L12 Ni3Fe in Pm-3m; PBEsol; K<sub>0</sub> 223 GPa
HfCoLa<sub>2</sub>O<sub>6</sub> in Fm-3m; HSE06 (remark: not the ground state); computed VBM–CBM gap 0.00 eV
cubic perovskite cesium lead tribromide, +2.4% uniaxial strain along [110], other dimensions held; rSCAN; m<sub>e</sub>* 0.25 m0
ilmenite-type LiNbO3 in R-3; WC; formation enthalpy -2.68 eV atom⁻¹ [expt.: LiNbO3 (rhombohedral, R3c): formation enthalpy = -1342 kJ/mol, or -2.782 eV/atom (powder, 298 K, oxide melt solution calorimetry with thermochemical cycle)]
Sn<sub>3</sub>MgO<sub>4</sub> in P4mm; PBE+D3(BJ); mean atomic volume 17.3 A^3/atom
Zn<sub>4</sub>MgS<sub>5</sub> in R3m; PET-OMAD-S+D3(BJ) (machine-learned potential); mean atomic volume 19.3 A^3/atom
hafnium dioxide (HfO<sub>2</sub>) in P4<sub>2</sub>/nmc, +1% biaxial strain in the (110) plane; PBEsol; cell length a 3.563 Å; c-axis length 5.182 Å; density 10.63 g cm⁻³; average nearest-neighbor distance 2.057 Å; d<sub>min</sub>(Hf–first shell) 2.057 Å; longest Hf–X distance (X = first-shell neighbor) 2.057 Å [expt.: unstrained HfO2 (tetragonal, P42/nmc): density = 10010 kg/m³]
ZrNb2N3 in Immm, +2% biaxial strain in the (001) plane; LDA; near-Fermi-level density of states (DOS, window half-width ≈ 0.2 eV) 0.392 states/eV per atom
rutile SnO2 in P42/mnm, -2% biaxial strain in the (001) plane; rigid-ion Morse (force field); mean atomic volume 11.6 A^3/atom [expt.: unstrained SnO2 (P42/mnm): volume = 11.91 Å³/atom (diffraction)]
Zr<sub>2</sub>Ag in Cmcm; LDA (remark: doubtful: it includes the strain energy of another functional's geometry); ΔE vs. I4/mmm order 101.0 meV/atom
β-germanium(IV) nitride; PBEsol; mean atomic volume 12.6 A^3/atom
AlY<sub>2</sub>N<sub>3</sub> in P-3m1, at 3 GPa; SevenNet-l3i5 (machine-learned potential) (remark: without LO-TO splitting); ω<sub>max</sub>(Γ) 637 cm^-1